DFT results

When H<sub>2</sub>O<sub>6</sub>P<sub>2</sub>Zr (P-3) is calculated with rVV10, the volume per atom is 13 Å³/atom. Measurements on H2O6P2Zr (P-3m1) find a volume of 12.89 Å³/atom (diffraction).